NbPt3S4Se4 (space group P-6m2); r2SCAN+D3(BJ); volume: 20.0 Å³/atom
tetragonal VPd7Ge2 (space group I4/mmm); MACE-MPA-0 (machine-learned potential); volume: 16.0 Å³/atom
rhombohedral Mn2Fe3AlS8 (space group R-3m); HSE06; volume: 18.9 Å³/atom
rhombohedral Hg7S5SeTe (space group R3m); r2SCAN; volume: 27.9 Å³/atom
tetragonal CuCo2GaTe4 (space group I-42m); MACE-MPA-0 (machine-learned potential) (remark: not the ground state); volume: 26.2 Å³/atom
rhombohedral Sr2LaTaO6 (space group R-3); r2SCAN; volume: 15.3 Å³/atom
orthorhombic GaB3N4 (space group Imm2); rev-vdW-DF2; volume: 10.5 Å³/atom
monoclinic W4Se5O3 (space group Cm); PET-MAD-S 1.6+D3(BJ) (machine-learned potential); volume: 17.4 Å³/atom
cubic LiHfIrSn (space group F-43m); LDA; volume: 15.9 Å³/atom
orthorhombic molybdenum diarsenide (space group Cmc21); r2SCAN-L; volume: 17.4 Å³/atom [experimental value: MoAs2 (C2): volume 16.77 Å³/atom (diffraction)]
orthorhombic Ca4Ir2NiPtN4 (space group Fmmm); r2SCAN; volume: 16.3 Å³/atom
orthorhombic ordered In0.5Ga0.5S0.5Te0.5 (space group Ima2), at 4.5 GPa; HSE06; volume: 24.1 Å³/atom
cubic bismuth nickelate (space group Pm-3m); SevenNet-l3i5 (machine-learned potential); volume: 11.0 Å³/atom
copper molybdate-III (space group P-1), +2% biaxial strain in the (001) plane; r2SCAN; volume: 11.3 Å³/atom [experimental value: unstrained CuMoO4 (P-1): volume 11.13 Å³/atom (diffraction)]
CTe2 (space group P42/mnm); r2SCAN+D3(BJ); volume: 36.4 Å³/atom
monoclinic lanthanum hafnate (space group C2/m); SCAN+rVV10; volume: 17.7 Å³/atom
rhombohedral TaW2Mo3Co7 (space group R3m); PBEsol; volume: 12.5 Å³/atom
orthorhombic Au4MnGa (space group Cmmm); r2SCAN; volume: 16.7 Å³/atom
rhombohedral In7PAs4Sb2 (space group R3m); PET-MAD-S 1.6 (machine-learned potential); volume: 29.8 Å³/atom
tetragonal Zn2InSb2 (space group I4/mmm), +2.4% biaxial strain in the (110) plane; PET-MAD-S 1.6 (machine-learned potential); volume: 25.3 Å³/atom
3R graphite (carbon); GFN1-xTB (tight binding); volume: 8.6 Å³/atom [experimental value: volume 8.74 Å³/atom (diffraction)]
FeB (space group P-6m2), -0.75% uniaxial strain along [1-100]; LDA; volume: 7.8 Å³/atom [experimental value: unstrained FeB (Pnma): volume 8.23 Å³/atom (300 K, diffraction)]
TaCu3Al2 (space group P63/mmc); r2SCAN+rVV10+SOC; volume: 13.5 Å³/atom
tetragonal lithium barium orthosilicate (space group I-42m), +1% biaxial strain in the (100) plane; r2SCAN+rVV10; volume: 12.3 Å³/atom [experimental value: unstrained Li2BaSiO4 (P63cm): volume 12.55 Å³/atom (298 K, diffraction)]